Simulation summary

formula	symmetry	functional	remark	result	expt.
intermetallic VCr3Al5	Imm2, No. 44	r2SCAN	doubtful	DOS within ~0.4 eV of E_F 0.515 states/eV per atom; DOS spin polarization near E_F 13.24 %; G_VRH 73.89 GPa; Young's modulus E in the Hill approximation 176.9 GPa; highest zone-center phonon frequency of the computed cell 353.2 cm-1; maximum site-projected spin moment 3.102 Bohr magnetons	-
1T-NbSe2	P-3m1, No. 164	rVV10	-	atomic volume 22.7 Å³/atom	NbSe2 (P-6m2): volume = 21.56 Å³/atom (diffraction)